CaPbS2 in #166 was studied in hybrid DFT (HSE06), where its computed electronic band gap equals 2.40 eV.
Within GW (G₀W₀@HSE06), wolframite-type GaTaO4 in P2/c (+2.4% biaxial strain in the (001) plane) is found to have a computed electronic band gap of 5.77 eV. In the lab, unstrained GaTaO4 (P2/c) shows a band gap of 4.61 eV (powder, diffuse reflectance).
In2GaN3 in #164 (under biaxial strain of -1% in the (0001) plane) was studied in HSE06@PBE, where its computed electronic band gap equals 1.54 eV.
Zr6Si2Al in P-62m was studied in DFT (PBEsol), where its computed electronic band gap equals 0.00 eV.
Hf2Ti2O in P4/mmm (+1% uniaxial strain along [110]) was studied in hybrid DFT (HSE06), where its computed electronic band gap equals 0.00 eV.
K2NiF4-type Ca2SiO4 (+2.4% uniaxial deformation along [110], cell otherwise fixed) was studied in DFT (PBEsol), where its computed electronic band gap equals 4.30 eV.
Rb2LuBiS4 in #10 (at a pressure of 4 GPa) was studied in DFT (r2SCAN), where its computed electronic band gap equals 2.45 eV.
Mg3ZnO4 in #129 (under biaxial strain of -2.25% in the (001) plane) was studied in DD-RSH-CAM, where its computed electronic band gap equals 6.43 eV.